DFT-PBEsol gives a neutral Sr vacancy defect (8-fold site) in Sr3GaP3 in Cmce (periodic cell with 28 atoms) a mean outward shift of the defect site's first shell of neighbours of -0.002 Å and a largest shift of a host atom of 0.289 Å.
PW91 gives the (010) surface of BeNi3Al2 in Cmmm (6.0 Å film) a theoretical band gap of 0.00 eV.
DFT-PBE gives BiPd in P6_3/mmc a volume of 23.3 Å³ per atom. In the lab, it shows a volume of 22.04 Å³/atom (diffraction).
DFT-PBEsol gives W substituting for Ti in TiNbC2 in R-3m (1 in 7) a density of states within about 0.4 eV of the Fermi level of 0.326 states/eV per atom.
DFT-r2SCAN gives a neutral Al vacancy defect (site 4 of 4) in GaAl2N3 in Cm (periodic cell with 36 atoms) a largest spin moment on one atom of 0.517 μB.
DFT-PBE gives Co3Cu3Cd2N2 in P-4m2 a lattice constant a of 3.893 Å and a lattice constant c of 7.848 Å.
DFT-PBEsol gives ZrGa3 in I4/mmm a volume of 16.9 Å³ per atom. Experiment gives it a volume of 17.21 Å³/atom (diffraction).
DFT-PBEsol gives the (010) facet of ordered In0.2Ga0.6Al0.2As in Imm2 (8.1 Å thick film) an electron affinity of 4.08 eV.
HSE06@PBE gives ordered In0.5Ga0.5P0.5As0.5 in P3m1 a theoretical band gap of 0.74 eV.
DFT-r2SCAN predicts that a neutral native Mn interstitial in MnS in Cmc2_1 (S-rich limit, 32-atom supercell) (remark: doubtful: it includes the strain energy of another functional's geometry) has a defect formation energy of 4.43 eV.
DFT-r2SCAN predicts that substitutional Nb on the Ta site (6-fold site) in MgTiTa2O8 in P2 (substitution level 1/4) (remark: doubtful: it includes the strain energy of another functional's geometry) has a substitution energy of 0.74 eV.
DFT-PBEsol gives In2VPO8 in Amm2 a density of 4.725 g/cm³, a mean distance to the nearest neighbour of 1.705 Å, a lattice constant a of 6.739 Å, a lattice constant b of 5.541 Å, a lattice constant c of 8.275 Å and a mean distance from V to its 4 nearest neighbours of 1.709 Å.